First-principles data

crystal & symmetry & case & experiment & method & remark & result \\
\hline
AsIn$_2$P & #156 & - & - & DFT-PBE & doubtful & arithmetic mean of the Voigt and Reuss shear moduli 25.66 GPa; Hill-averaged Young's modulus 66.34 GPa; elastic stiffness constant C$_{11}$ 89.10 GPa; elastic stiffness constant C$_{12}$ 41.51 GPa; elastic stiffness constant C$_{13}$ 27.62 GPa; elastic stiffness constant C$_{33}$ 108.0 GPa \\
CdO$_6$Sn$_2$Zn & #146 & - & - & SevenNet-0 (machine-learned potential) & - & arithmetic mean of the Voigt and Reuss shear moduli 34.03 GPa; Hill-averaged Young's modulus 94.03 GPa; elastic stiffness constant C$_{11}$ 239.3 GPa; elastic stiffness constant C$_{12}$ 129.5 GPa; elastic stiffness constant C$_{13}$ 84.78 GPa; elastic stiffness constant C$_{33}$ 158.6 GPa \\
B$_2$CoNi & #123 & - & - & MACE-MPA-0 (machine-learned potential) & - & arithmetic mean of the Voigt and Reuss shear moduli 133.1 GPa; Hill-averaged Young's modulus 355.9 GPa; elastic stiffness constant C$_{11}$ 532.2 GPa; elastic stiffness constant C$_{12}$ 274.9 GPa; elastic stiffness constant C$_{13}$ 281.5 GPa; elastic stiffness constant C$_{33}$ 536.9 GPa \\
CaScGa8 & C2/m & - & - & PET-OMat-S (machine-learned potential) & - & arithmetic mean of the Voigt and Reuss shear moduli 17.41 GPa; Hill-averaged Young's modulus 47.38 GPa; isotropic Poisson ratio (VRH) 0.360; longitudinal sound speed in the polycrystalline material 3.859 km s⁻¹; shear sound speed (polycrystalline) 1.803 km s⁻¹; Debye temperature from elastic constants 222.9 K \\
Al$_2$NP & #156 & - & - & PET-OMAD-S (machine-learned potential) & - & arithmetic mean of the Voigt and Reuss shear moduli 45.91 GPa; Hill-averaged Young's modulus 121.1 GPa; elastic stiffness constant C$_{11}$ 168.0 GPa; elastic stiffness constant C$_{12}$ 76.11 GPa; elastic stiffness constant C$_{13}$ 66.51 GPa; elastic stiffness constant C$_{33}$ 264.6 GPa \\
C$_4$PbSi$_3$ & #156 & - & - & DFT-PBE & - & arithmetic mean of the Voigt and Reuss shear moduli 126.7 GPa; Hill-averaged Young's modulus 303.9 GPa; elastic stiffness constant C$_{11}$ 358.5 GPa; elastic stiffness constant C$_{12}$ 84.35 GPa; elastic stiffness constant C$_{13}$ 51.10 GPa \\
NSeTa & #14 & - & - & SevenNet-0 (machine-learned potential) & doubtful: it relaxed to a cell whose proportions differ from the given one's by over 8% & arithmetic mean of the Voigt and Reuss shear moduli 39.69 GPa; Hill-averaged Young's modulus 108.2 GPa; isotropic Poisson ratio (VRH) 0.363; longitudinal sound speed in the polycrystalline material 4.204 km s⁻¹; shear sound speed (polycrystalline) 1.950 km s⁻¹; Debye temperature from elastic constants 268.0 K \\
AsGa$_2$InP$_2$ & #44 & - & - & DFT-PBEsol & - & arithmetic mean of the Voigt and Reuss shear moduli 41.43 GPa; Hill-averaged Young's modulus 104.5 GPa; hole eff. mass (directional harmonic avg.) 0.134 m_e \\
Ba$_2$O$_6$ReTi & #225 & - & - & MACE-MPA-0 (machine-learned potential) & - & arithmetic mean of the Voigt and Reuss shear moduli 76.52 GPa; Hill-averaged Young's modulus 198.4 GPa; elastic stiffness constant C$_{11}$ 265.2 GPa; elastic stiffness constant C$_{12}$ 111.3 GPa; elastic stiffness constant C$_{44}$ 76.25 GPa; isotropic Poisson ratio (VRH) 0.297 \\
CsBr (cesium bromide) & #221 & on the lattice of TlBr & unstrained CsBr (CsCl type, Pm-3m): Poisson's ratio = 0.262 (single crystal, 298 K, Hill average of single-crystal constants, ultrasonic pulse); unstrained CsBr (cubic, Pm-3m): shear modulus = 8.8 GPa (polycrystal, 293 K), Young's modulus = 23 GPa (polycrystal, 293 K) & PET-MAD-S 1.6 (machine-learned potential) & - & arithmetic mean of the Voigt and Reuss shear moduli 19.87 GPa; Hill-averaged Young's modulus 51.55 GPa; elastic stiffness constant C$_{11}$ 60.69 GPa; elastic stiffness constant C$_{12}$ 33.16 GPa; elastic stiffness constant C$_{44}$ 25.41 GPa; isotropic Poisson ratio (VRH) 0.297 \\
cubic magnesium germanide & - & - & shear modulus = 46.8 GPa (Voigt average from measured stiffnesses), C11 = 118 GPa (single crystal, 298 K, adiabatic), C12 = 23 GPa, C44 = 46.5 GPa (sound velocities) & DFT-PBE & - & arithmetic mean of the Voigt and Reuss shear moduli 42.20 GPa; Hill-averaged Young's modulus 98.84 GPa; elastic stiffness constant C$_{11}$ 107.2 GPa; elastic stiffness constant C$_{12}$ 21.56 GPa; elastic stiffness constant C$_{44}$ 41.81 GPa \\
BaSnTe2 & R-3m & - & - & DFT-PBEsol & - & arithmetic mean of the Voigt and Reuss shear moduli 20.22 GPa; Hill-averaged Young's modulus 51.46 GPa; elastic stiffness constant C$_{11}$ 61.15 GPa; elastic stiffness constant C$_{12}$ 17.16 GPa; elastic stiffness constant C$_{13}$ 31.68 GPa \\
InN$_2$Sc & #12 & - & - & PET-MAD-S 1.6+D3(BJ) (machine-learned potential) & - & arithmetic mean of the Voigt and Reuss shear moduli 124.4 GPa; Hill-averaged Young's modulus 310.1 GPa; ω$_{max}$(Γ) of the simulation cell 619.4 cm⁻¹; energy relative to the Cm ordering -1.974 meV atom⁻¹ \\
C$_6$Ta$_5$Ti & #164 & - & C6Ta5Ti (alloy, Fm-3m): Young's modulus = 544 GPa & PET-OMAD-S (machine-learned potential) & - & arithmetic mean of the Voigt and Reuss shear moduli 160.6 GPa; Hill-averaged Young's modulus 407.3 GPa; elastic stiffness constant C$_{11}$ 495.3 GPa; elastic stiffness constant C$_{12}$ 167.6 GPa; elastic stiffness constant C$_{13}$ 215.2 GPa; elastic stiffness constant C$_{33}$ 447.5 GPa \\
antiperovskite BiNSr$_3$ & - & - & - & r²SCAN+SOC & - & arithmetic mean of the Voigt and Reuss shear moduli 39.73 GPa; Hill-averaged Young's modulus 93.13 GPa; elastic stiffness constant C$_{11}$ 101.4 GPa; elastic stiffness constant C$_{12}$ 20.27 GPa; elastic stiffness constant C$_{44}$ 39.18 GPa \\
CoCu$_2$Sn & #59 & - & - & PET-OMat-S (machine-learned potential) & - & arithmetic mean of the Voigt and Reuss shear moduli 36.04 GPa; Hill-averaged Young's modulus 98.98 GPa; isotropic Poisson ratio (VRH) 0.373; longitudinal sound speed in the polycrystalline material 4.399 km s⁻¹; shear sound speed (polycrystalline) 1.979 km s⁻¹; Debye temperature from elastic constants 277.4 K \\